Computed values

Crystal, Space group, System, Theory, Remark, Result, experiment
tetragonal Zr2TiAu, #123, -, DFT (PBEsol), without LO-TO splitting, highest-frequency Γ mode without LO–TO splitting 244 cm^-1, -
SrZnO2, R-3m, at 12 GPa, PBEsol+D3(BJ)+U, -, mean atomic volume 15.3 Å^3/atom, SrZnO2 (Pnma) at ambient pressure: volume = 13.90 Å³/atom (diffraction)